As measured, PbCl2 (orthorhombic, Pnma) has a band gap of 4.88 eV (298 K). rSCAN predicts that PbCl2 [Fm-3m] has a calculated direct band gap of 4.451 eV.
PBEsol predicts that GeSi$_3$ [P3m1] (-3% equibiaxial strain in (0001), other strain components zero) has a calculated direct band gap of 0.991 eV.
PBE0@PBE gives LiIO3 [P63] a calculated direct band gap of 5.617 eV.
Experimentally, unstrained CaSe (Fm-3m) has a smallest direct gap of 4.9 eV (at an unstated temperature). GW (G0W0 from PBEsol) predicts that NaCl-type calcium monoselenide (+2% equibiaxial strain in (001), other strain components zero) has a calculated direct band gap of 4.484 eV.
GW (G0W0 from PBEsol) gives cristobalite-type boron arsenate [I-4] (+1% biaxial strain parallel to (001)) a calculated direct band gap of 8.136 eV.
GW (G0W0 from PBE) predicts that ScAlN2 [P-4m2] (-0.8% biaxial strain in the (001) plane) has a calculated direct band gap of 4.205 eV.
Measurements on unstrained GaAs (sphalerite, F-43m) find a band gap of 1.42 eV (298 K). GW (G0W0 from PBE) gives zinc-blende gallium monoarsenide [F-43m] (+0.75% shear, axes [110] and [001]) a calculated direct band gap of 0.826 eV.
As measured, unstrained CdS (sphalerite, F-43m) has a band gap of 2.4 eV. GW (G0W0 from PBE) predicts that cubic cadmium monosulfide [F-43m] ([111] axis strained uniaxially by +3.6%) has a calculated direct band gap of 1.791 eV.
GLLB-SC predicts that antifluorite disodium selenide has a calculated direct band gap of 4.820 eV.
In the lab, LaAlO3 (perovskite, R-3c) at ambient pressure shows a band gap of 5.6 eV. HSE06@PBE gives rhombohedral perovskite lanthanum aluminium oxide (under 1.5 GPa) a calculated direct band gap of 5.955 eV.
In experiments on unstrained ZnS (2H, P63mc), the band gap is 3.91 eV (2 K, gap at Gamma). HSE06 gives wurtzite ZnS [P63mc] (+3% biaxial strain in the (0001) plane) a calculated direct band gap of 3.324 eV.
HSE06@PBE gives inverse perovskite potassium auride oxide a calculated direct band gap of 1.908 eV.
revTPSS predicts that antifluorite dipotassium telluride (under 3 GPa) has a calculated direct band gap of 2.907 eV.
HSE06@PBE predicts that ZrSiC$_2$ [P3m1] ([11-20] axis strained uniaxially by -1.2%) has a calculated direct band gap of 1.470 eV.
Measurements on unstrained CdF2 (Fm-3m) find a smallest direct gap of 8.7 eV. PBEsol predicts that fluorite cadmium difluoride ([001] axis strained uniaxially by -2%) has a calculated direct band gap of 3.361 eV.
Measurements on In0.5Ga0.5N (alloy, wurtzite, P63mc) find a band gap of 1.75 eV (film, 295 K, optical absorption). PW91 predicts that InGaN$_2$ [P-4m2] has a calculated direct band gap of 0.195 eV.
Experimentally, unstrained CaS (Fm-3m) has a smallest direct gap of 5.3 eV. r2SCAN predicts that rock-salt calcium monosulfide (+1.6% equibiaxial strain in (111), other strain components zero) has a calculated direct band gap of 3.642 eV.
When BP (F-43m) is measured, the smallest direct gap is 4.25 eV (film, photo- and electroreflectance). TASK predicts that c-boron monophosphide ([111] axis strained uniaxially by +2.4%) has a calculated direct band gap of 3.124 eV.
GFN1-xTB (tight binding) predicts that CSi7 [R3m] (remark: doubtful: the gap is so narrow that the bands may be crossed or inverted) has a calculated direct band gap of 0.096 eV.
HSE06 gives tetragonal lead(II) titanate (under 20 GPa) a calculated direct band gap of 2.610 eV.
As measured, BN (hexagonal (layered), P63/mmc) has a smallest direct gap of 6.42 eV (film, 300 K, photocurrent excitation spectroscopy). HSE06@PBE gives c-boron nitride (under 20 GPa) a calculated direct band gap of 10.84 eV.
Experiment gives AlN (P63mc) a band gap of 6.2 eV (wurtzite, 298 K). HSE06@PBE gives wurtzite aluminium nitride a calculated direct band gap of 5.548 eV.
Experiment gives unstrained ZnSe (zincblende, F-43m) a band gap of 2.82 eV (0 K). HSEsol predicts that zinc-blende ZnSe (+2% equibiaxial strain in (111), other strain components zero) has a calculated direct band gap of 2.123 eV.
SCAN predicts that Zn$_2$STe [P-4m2] has a calculated direct band gap of 1.348 eV.
In the lab, unstrained NaCl (Fm-3m) shows a band gap of 9.0 eV (approximate value). optB88-vdW gives rock-salt NaCl (+1.5% equibiaxial strain in (001), other strain components zero) a calculated direct band gap of 5.063 eV.
AM05 predicts that LiNCO [R3m] has a calculated direct band gap of 4.996 eV.
When SnO2 (rutile, P42/mnm) at ambient pressure is measured, the band gap is 3.8 eV (powder, UV-vis-NIR diffuse reflectance). PBEsol gives rutile SnO2 [P42/mnm] (at 8 GPa) a calculated direct band gap of 1.285 eV.
PBEsol gives antifluorite diberyllium carbide (+1.5% biaxial strain parallel to (001)) a calculated direct band gap of 3.813 eV.
Experiment gives RbI (Fm-3m) a band gap of 6.1 eV (rocksalt). r2SCAN+D4 gives B1 rubidium iodide a calculated direct band gap of 4.480 eV.
Measurements on LiCl (Fm-3m) find a band gap of 9.4 eV (rock salt, mostly low-temperature values). GW (G0W0 from PBE) gives rock-salt lithium chloride [Fm-3m] a calculated direct band gap of 9.247 eV.
HSE03 gives ScGaN2 [R-3m] (at 16 GPa) a calculated direct band gap of 4.049 eV.
GW (G0W0 from LDA) gives ScInN$_2$ [P4/mmm] (under 12 GPa) a calculated direct band gap of 2.239 eV.